Simulation summary

According to r²SCAN, Sn₂SiC (R3m) has an electronic density of states near the Fermi level (within about 0.2 eV) of 0.185 states/eV per atom and a Fermi-surface average of vF of 3.959 10⁵ m/s.
At the GGA-PBE level, SrFeO₂ (P4/mmm) shows an electronic density of states near the Fermi level (within about 0.2 eV) of 0.483 states/eV per atom, a Fermi-surface average of vF of 3.529 10⁵ m/s, an electron spin polarization in an energy window around EF of -61.29 % and a maximum local spin moment of 2.705 μB. Experimentally, SrFeO2 (P4/mmm) has an ordered moment of 3.6 μB (for Fe, at 10 K, by neutron diffraction, on a powder).
At the GGA-PBEsol level, In₃PSb₂ (I4/mmm) shows an electronic density of states near the Fermi level (within about 0.2 eV) of 0.594 states/eV per atom.
According to WC, EuAl₄ (I4/mmm) (remark: doubtful) has an electronic density of states near the Fermi level (within about 0.2 eV) of 0.392 states/eV per atom and an electron spin polarization in an energy window around EF of 30.12 %.
At the r²SCAN level, WVO4 (Cmmm) shows an electronic density of states near the Fermi level (within about 0.2 eV) of 0.281 states/eV per atom, an electron spin polarization in an energy window around EF of 74.46 % and a maximum local spin moment of 1.760 μB.
According to revTPSS, ordered RuGe₀.₅Si₀.₅ (P4/mmm) (-1% biaxial strain in the (110) plane) has an electronic density of states near the Fermi level (within about 0.2 eV) of 0.158 states/eV per atom.
According to GGA-PBE, Ni₂Al₅ (I4/mmm) has an electronic density of states near the Fermi level (within about 0.2 eV) of 0.345 states/eV per atom.
According to GGA-PBE, K₂RuCl₃Br₃ (R3m) (+3% biaxial strain in the (0001) plane, other dimensions held) has an electronic density of states near the Fermi level (within about 0.2 eV) of 0.684 states/eV per atom, an electron spin polarization in an energy window around EF of -100 %, a maximum local spin moment of 1.433 μB, an E_strained − E_unstrained of 3.435 meV per atom and an average in-plane stress (σxx + σyy)/2 (tensile > 0) of 0.630 GPa.